DFT results

In₂GaAlO₆ (R3) was studied in SevenNet-0+D3(BJ) (machine-learned potential) (remark: without LO-TO splitting), where its highest zone-center phonon frequency equals 642 cm-1.

Ca₂CdSnF₈ (P4mm) was studied in optB88-vdW, where its volume equals 15.3 Å³/atom.

Within PBE, LiMg (P4/mmm) (remark: doubtful) is found to have a mean Fermi velocity of 9.123 10⁵ m/s.

Within PET-MAD-S 1.6+D3(BJ) (machine-learned potential), Cd3HgZn2Se6 (P3m1) is found to have a bulk modulus of 53 GPa.

La₂RuAlO₆ (Fm-3m) was studied in r2SCAN, where its density of states within about 0.2 eV of the Fermi level equals 0.434 states/eV per atom.

GaTaC2 (R3m) was studied in MACE-MPA-0 (machine-learned potential), where its formation energy equals 0.28 eV/atom.

CsAlMo₂O₈ (P-3m1) (under an applied pressure of 1.5 GPa) was studied in PBEsol, where its theoretical band gap equals 3.96 eV.

TaVO5 (I4mm) (on the lattice of TaNbO5) was studied in PBEsol (remark: doubtful: the gap is so narrow that the bands may be crossed or inverted), where its theoretical band gap equals 0.03 eV.

Mg₂PbSbBr₃ (P4/mmm) was studied in PBE+D3 (remark: doubtful: it includes the strain energy of another functional's geometry), where its formation energy equals -0.93 eV/atom.

Within r2SCAN, a 2D form of Bi₃SbTe₆ (remark: doubtful) is found to have a hole mass (harmonic mean over directions) of 0.537 m_e.

In₃Se₂S (Cm) was studied in PET-OMAD-S+D3(BJ) (machine-learned potential), where its volume equals 26.4 Å³/atom.

pyrochlore Bi₂Sn₂O₇ was studied in PBE+D3, where its theoretical band gap equals 2.73 eV. In the lab, Bi2Sn2O7 (phase not stated) shows an optical gap of 2.79 eV (powder, direct-transition Tauc plot, UV-vis diffuse reflectance).

HfZrTi₂NbN₅ (Imm2) (+2% [010] uniaxial strain) was studied in PBEsol, where its density of states within about 0.2 eV of the Fermi level equals 0.402 states/eV per atom, its energy relative to the unstrained cell equals 7.163 meV/atom and its uniaxial stress, positive in tension equals 10.95 GPa.

SrZrPd₄Al₄ (P4mm) (at the lattice parameters of SrZrPd₄Ga₄) was studied in rev-vdW-DF2, where its density of states within about 0.2 eV of the Fermi level equals 0.649 states/eV per atom.

Within optB86b-vdW, monoclinic AlNbO₄ ((100) in-plane biaxial strain of +1.5%) is found to have a theoretical smallest direct gap of 3.624 eV.

Fe₄Co₂PtNi (Amm2) (-1.2% [100] uniaxial strain) was studied in PBEsol, where its lattice constant a equals 2.673 Å, its lattice constant b equals 5.655 Å, its lattice constant c equals 12.18 Å, its density equals 10.73 g/cm³, its mean distance to the nearest neighbour equals 2.421 Å and its shortest distance from Co to its first shell of neighbours equals 2.386 Å.

Within PBEsol, wurtzite MgTe is found to have a hole mass (harmonic mean over directions) of 0.442 m_e.

Within PET-OMAD-S (machine-learned potential), HfO₂ (P6₄22) is found to have a volume of 24.3 Å³/atom. In the lab, HfO2 (P21/c) shows a volume of 11.53 Å³/atom (diffraction).

WNbCo₆ (P-6m2) (under an applied pressure of 20 GPa) was studied in CHGNet 0.3.0 (machine-learned potential), where its volume equals 10.9 Å³/atom.

SrAg₄AsSb (R3m) was studied in PET-OMAD-S (machine-learned potential), where its elastic constant C44 equals 11.44 GPa, its Poisson's ratio (Hill average) equals 0.405, its longitudinal speed of sound in a polycrystal equals 3.136 km/s, its transverse speed of sound in a polycrystal equals 1.254 km/s and its elastic Debye temperature equals 152.7 K.

Within PBEsol, chalcopyrite MgSiP₂ is found to have an elastic constant C33 of 78.47 GPa, an elastic constant C44 of 50.04 GPa, a Poisson's ratio (Hill average) of 0.315, a longitudinal speed of sound in a polycrystal of 7.188 km/s, a transverse speed of sound in a polycrystal of 3.739 km/s and an elastic Debye temperature of 453.6 K.

hexagonal InN was studied in PW91 (remark: without LO-TO splitting), where its highest zone-center phonon frequency equals 541 cm-1. As measured, InN (F-43m) has a highest zone-centre phonon of 457 cm⁻¹ (film, Raman scattering).

NaLiO8Cl2 (Amm2) (+2.4% biaxial strain in the (100) plane, other dimensions held) was studied in HSE03, where its theoretical smallest direct gap equals 7.240 eV.

ScTe (Fm-3m) was studied in PBEsol, where its volume equals 24.3 Å³/atom. When ScTe (P63/mmc) is measured, the volume is 24.71 Å³/atom (293 K, diffraction).

Pb₂MgMoO₆ (C2/m) was studied in PBE (remark: doubtful), where its hole mass (harmonic mean over directions) equals 0.704 m_e.

Ta₂WN₃ (R32) was studied in SevenNet-l3i5 (machine-learned potential), where its lowest optical phonon at the zone centre (negative if imaginary) equals 66.01 cm⁻¹.

Within HSE06@PBE, beta-NaS (P63/mmc) is found to have a theoretical band gap of 2.35 eV.

Within PBEsol, Cu₂GaAlSe₄ (I-4) ([100] axis strained by +3%, remaining dimensions unchanged) is found to have a mean distance to the nearest neighbour of 2.423 Å, a shortest distance from Cu to its first shell of neighbours of 2.416 Å and a longest distance from Cu to its first shell of neighbours of 2.418 Å.

NaCaLaCl₆ (P312) was studied in PET-MAD-S 1.6 (machine-learned potential), where its formation energy equals -2.57 eV/atom.

Co₂CTe (Pmn2₁) was studied in PBE, where its density equals 7.919 g/cm³, its mean distance to the nearest neighbour equals 2.067 Å, its lattice constant a equals 2.927 Å, its lattice constant b equals 6.860 Å, its lattice constant c equals 5.379 Å and its mean distance from the Te site to its 4 nearest neighbours equals 2.605 Å.

SrCaCu₂O₄ (P4/mmm) ((110) in-plane biaxial strain of -1%) was studied in PBEsol, where its lattice constant a equals 3.848 Å, its lattice constant c equals 6.520 Å, its density equals 5.484 g/cm³, its mean distance to the nearest neighbour equals 2.074 Å, its shortest distance from Sr to its first shell of neighbours equals 2.580 Å and its longest distance from Sr to its first shell of neighbours equals 2.580 Å.

Within MACE-MPA-0 (machine-learned potential), Ni2MnGa (Fm-3m) is found to have a bulk modulus of 159 GPa. In experiments on Ni2MnGa (Fm-3m), the bulk modulus is 146 GPa (L2_1).